Calculated properties

According to DFT-r2SCAN, chalcopyrite CuGaSe$_{2}$ in I$\bar{4}$2d has a bulk modulus of 70 GPa. When CuGaSe2 (I-42d) is measured, the bulk modulus is 71 GPa (chalcopyrite).
At the DFT-HSE06 level, CsSbSe$_{2}$ in P2$_{1}$/c shows a lattice constant a of 8.033 Å, a lattice constant b of 10.306 Å, a lattice constant c of 7.414 Å and a cell angle β of 101.65 degrees.
According to DFT-PBEsol, rock-salt YbS in Fm-3m has a volume of 20.4 Å³ per atom. Experimentally, it has a volume of 22.87 Å³/atom (diffraction).
At the B3LYP level, vacancy-ordered double perovskite Cs2TeBr6 in Fm-3m shows a formation energy of -1.17 eV per atom.
According to BLYP, α-SnSe in Pnma (remark: it relaxed far from the starting structure) has an elastic constant C33 of 9.8 GPa, an elastic constant C44 of 11.4 GPa and an elastic constant C66 of 0.9 GPa.
According to DFT-r2SCAN, SrGa2S4 in Fddd has a formation energy of -1.38 eV per atom.
At the optB88-vdW level, C15 HfZn$_{2}$ in Fd$\bar{3}$m shows a spin moment of Hf of 0.40 μB.
At the revTPSS level, CeB4 in P4/mbm shows a volume of 10.3 Å³ per atom. As measured, CeB4 (P4/mbm) has a volume of 10.64 Å³/atom (diffraction).
At the r2SCAN+D3 level, alpha-Zr shows a lattice constant a of 3.225 Å and a lattice constant c of 5.125 Å. When it is measured, a = 3.231, c = 5.148 Å.
According to DFT-PBEsol, Ca$_{3}$Fe$_{2}$Si$_{3}$O$_{12}$ in Ia$\bar{3}$d has an elastic constant C33 of 262 GPa, an elastic constant C44 of 75.1 GPa and an elastic constant C66 of 75.1 GPa. In the lab, it shows a C44 of 85 GPa (andradite, garnet, single crystal, 298 K, 96 mol% andradite).
According to DFT (LDA), NdGaO3 in Pnma (remark: the highest of several in any direction) has a LO phonon at Γ of 651 cm⁻¹.
According to r2SCAN+D4, zinc-blende CdTe in F$\bar{4}$3m has an elastic constant C33 of 52.6 GPa, an elastic constant C44 of 19.8 GPa and an elastic constant C66 of 19.8 GPa. Measurements on CdTe (F-43m) find a C44 of 20.2 GPa (300 K).
At the r2SCANh level, Pb$_{2}$O$_{3}$ in P2$_{1}$/c shows a calculated least direct gap of 2.21 eV.
At the optB86b-vdW level, YbAs in Fm$\bar{3}$m shows a spin moment of Yb of 0.00 μB. Experiment gives it an ordered moment of 0.82 μB (for Yb).
At the r2SCAN+D3 level, Cr$_{5}$B$_{3}$ in I4/mcm shows a spin moment of Cr of 0.00 μB.
At the r2SCAN+rVV10 level, LuNiSi$_{3}$ in Cmmm shows a formation energy of -0.69 eV per atom.
At the BLYP level, CdCl2 in R-3m (remark: it relaxed far from the starting structure) shows a volume of 49.0 Å³ per atom. Measurements on it find a volume of 24.94 Å³/atom (diffraction).
According to OFR2, kesterite CZGeS in #82 has a volume of 18.3 Å³ per atom.
At the DD-RSH-CAM level, rock-salt KF (using the r²SCAN-relaxed structure) shows a calculated band gap of 12.74 eV. In the lab, it shows a band gap of 11.0 eV.
At the BLYP level, ThCr2Si2-type BaPd$_{2}$As$_{2}$ shows a lattice constant a of 4.591 Å and a lattice constant c of 11.498 Å. In experiments on it, a = 4.486, c = 10.315 Å (high-temperature form, ThCr2Si2 type).
At the DFT-r2SCAN level, GdPt in Pnma shows a net magnetic moment of 3.65 μB per atom. As measured, GdPt (Pnma) has a saturation moment per atom of 3.35 μB (polycrystal, 4.2 K, spontaneous magnetization).
At the r2SCAN+rVV10, corrected for spin-orbit coupling level, rhombohedral BiI$_{3}$ in R$\bar{3}$ shows a formation energy of -0.43 eV per atom. In experiments on it, the formation enthalpy is -150 kJ/mol (298 K).
At the OFR2 level, galenobismutite (PbBi$_{2}$S$_{4}$) shows an elastic constant C33 of 85.4 GPa, an elastic constant C44 of 38.4 GPa and an elastic constant C66 of 24.6 GPa.
At the BEEF-vdW level, ScF$_{3}$ in Pm$\bar{3}$m shows a volume of 17.0 Å³ per atom. Measurements on it find a volume of 16.15 Å³/atom (300 K, diffraction).
According to an optimally tuned hybrid, Ba3Dy2P4S16 in Pbcn (on the r2SCAN structure) (remark: 4f levels left out) has a calculated least direct gap of 4.26 eV.
According to r2SCAN-L, Ta$_{5}$Ge$_{3}$ in I4/mcm has a volume of 16.6 Å³ per atom.
At the r2SCANh level, BSb in F$\bar{4}$3m (using the r²SCAN-relaxed structure) shows a calculated least direct gap of 3.40 eV.
At the r2SCAN+rVV10 level, anatase TiO$_{2}$ in I4$_{1}$/amd (remark: without LO-TO splitting) shows a highest zone-center phonon frequency of 636 cm⁻¹. Experimentally, it has a highest zone-centre phonon of 639 cm⁻¹ (anatase, powder, Raman).
According to DFT-PBEsol, Hf2SnC MAX phase in P63/mmc has a bulk modulus of 149 GPa. Experimentally, it has a bulk modulus of 169 GPa (MAX phase).
According to LAK, NaCl-type CeN has a lattice constant a of 5.184 Å. Experimentally, it has a = 5.01 Å (NaCl type).
According to r2SCANh, marcasite-type RuAs$_{2}$ has a lattice constant a of 5.414 Å, a lattice constant b of 6.185 Å and a lattice constant c of 2.984 Å. Experiment gives it a = 5.428, b = 6.183, c = 2.969 Å (diffraction, on the paper's own axes).
At the optB88-vdW level, La$_{2}$S$_{3}$ in Pnma shows a longitudinal speed of sound of 4.92 km/s, a transverse speed of sound of 2.65 km/s and a Debye temperature of 300 K. In experiments on it, the Debye temperature is 317 K (α).